HSE run on PbSnO3 in R-3c, no. 167, In_Sn defect, substitution level 1/6 finished: calculated width of the largest electronic gap close to EF = 2.429 eV, calculated energy gap between occupied and unoccupied states = 0.000 eV, net spin magnetization integrated over the cell = 1 μB, max. atomic spin moment ms = 0.116 μB [measured: undoped PbSnO3 (Fd-3m): band gap 2.8 eV (powder, UV-vis diffuse reflectance)]